First-principles data

DFT-PBEsol run on LiPN2 in I-42d (remark: doubtful) finished: κ_L,c(300 K) = 42.31 W m-1 K-1
DFT-r2SCAN run on Hg2Zn4SeTe5 in P3m1 finished: lowest ω_opt(Γ) (< 0 if imaginary) = 16.04 1/cm
DFT-r2SCAN run on ScInSe2 in P6_3/mmc, +2% biaxial strain in the (0001) plane, other dimensions held finished: lowest ω_opt(Γ) (< 0 if imaginary) = 32.18 1/cm
DFT-r2SCAN run on K2GaF5 in P4/mmm finished: volume per atom = 16.8 A^3/atom
HISS run on FeRh3Al2 in P4/mmm, +3% uniaxial strain along [100], other dimensions held finished: net magnetization = 0.70 μB per atom
SevenNet-l3i5 (machine-learned potential) run on PdAuIn2 in P4/mmm (remark: doubtful: it relaxed to a cell whose proportions differ from the given one's by over 8%; without LO-TO splitting) finished: top zone-centre optical mode = 125 1/cm
DFT-PBEsol run on NaLi2As in Fm-3m, on the lattice of NaLi2Sb (remark: doubtful) finished: lowest ω_opt(Γ) (< 0 if imaginary) = 98.15 1/cm, ⟨ε_∞⟩ = 9.675, static refractive index n(0) averaged over directions = 3.111
DFT-HSE06 run on Mn2N in P6_3/mmc finished: volume per atom = 8.5 A^3/atom
DFT-r2SCAN run on Pd3Ir3GeSi2 in P-6 finished: density of states within about 0.2 eV of the Fermi energy = 0.615 states/eV per atom
PET-OMat-S (machine-learned potential) run on Ba2Ag6AlGa3 in P-6m2 finished: lowest ω_opt(Γ) (< 0 if imaginary) = 55.81 1/cm
DFT-PBEsol run on TlPF6 in R-3m finished: calculated band gap = 6.01 eV
MEAM (force field) run on A15 Fe in Pm-3n, +1.2% biaxial strain in the (001) plane (remark: without LO-TO splitting) finished: top zone-centre optical mode = 387 1/cm
HSE03 run on ZrVSn in I4/mmm finished: calculated band gap = 0.00 eV
DFT-PBEsol run on Ba2Ca2SbTe2Cl in I4/mmm finished: E_f = -1.61 eV atom⁻¹
DFT-PBEsol run on Cu2ZnSiS4 in Pc, -2% uniaxial strain along [100] (remark: without LO-TO splitting) finished: top zone-centre optical mode = 513 1/cm
DFT-PBEsol run on Rh2Ni2Mg3In in Fmmm, +3% biaxial strain in the (100) plane (remark: without LO-TO splitting) finished: top zone-centre optical mode = 319 1/cm
DFT-r2SCAN run on BaMgS2O8 in R-3, -1.2% biaxial strain in the (10-10) plane (remark: without LO-TO splitting) finished: top zone-centre optical mode = 1172 1/cm
DFT-HSE06 run on Pb2CuAuO4 in P4/mmm, on the lattice of Ba2CuAuO4 finished: density of states within about 0.2 eV of the Fermi energy = 0.402 states/eV per atom
DFT-PBEsol run on BaAg2GaGe in I-4m2 finished: bulk modulus B = 59 GPa
DFT-r2SCAN run on Mg4IrPtSi2 in P-6m2 finished: electrical resistivity at 300 K = 8.4 μΩ-cm
DFT-HSE06 run on RbLi2InBr5Cl in P1 (remark: doubtful: it includes the strain energy of another functional's geometry) finished: energy of mixing ΔE_mix (reference states: RbLi2InCl6 and RbLi2InBr6, both in space group R-3) = 1.042 meV per atom
DFT-PBEsol run on ScInPbCl6 in P312, on the lattice of ScInPbBr6 (remark: without LO-TO splitting) finished: top zone-centre optical mode = 250 1/cm
AM05 run on Y4LaAl5 in P4/mmm finished: density of states within about 0.2 eV of the Fermi energy = 0.387 states/eV per atom
DFT-r2SCAN run on wurtzite MgSe in P6_3mc, -2.4% biaxial strain in the (10-10) plane finished: lowest ω_opt(Γ) (< 0 if imaginary) = 57.54 1/cm, directionally averaged lattice thermal conductivity κ_L at 300 K = 22.57 W m-1 K-1, phonon thermal conductivity perpendicular to the c-axis at 300 K = 21.53 W m-1 K-1, κ_L,c(300 K) = 24.66 W m-1 K-1, directionally averaged lattice thermal conductivity at 300 K without isotope scattering = 24.67 W m-1 K-1
r²SCAN+D3(BJ) run on Mg2CdZnO4 in I-42m, +2.4% biaxial strain in the (001) plane (remark: without LO-TO splitting) finished: top zone-centre optical mode = 534 1/cm
MS-PBEl run on MnSeF in P3m1 (remark: doubtful: it includes the strain energy of another functional's geometry) finished: E_f = -1.28 eV atom⁻¹
DFT-r2SCAN run on SrP in P-62m finished: density ρ = 3.456 g/cc, mean NN distance = 2.686 Å, cell length a = 8.076 Å, cell parameter along the c axis = 6.052 Å, Sr-site bond length averaged over the 6 nearest neighbours = 3.117 Å; vs observed: a = 8.04, c = 6.031 Å (diffraction)
HISS run on RbAgAu2Se2 in C2/m, on the lattice of CsAgAu2Se2 finished: calculated band gap = 2.51 eV
SCAN run on ordered Ga0.25Al0.75Sb in P-4m2 finished: effective mass of electrons = 0.15 m_0
PET-OMAD-S (machine-learned potential) run on Ba3AlO in Pm-3m finished: bulk modulus B = 34 GPa
DFT-r2SCAN run on Ta2Si in I4/mcm, +2.4% uniaxial strain along [100] (remark: without LO-TO splitting) finished: top zone-centre optical mode = 441 1/cm
SevenNet-l3i5 (machine-learned potential) run on LiSrAs in P-6m2 (remark: without LO-TO splitting) finished: top zone-centre optical mode = 368 1/cm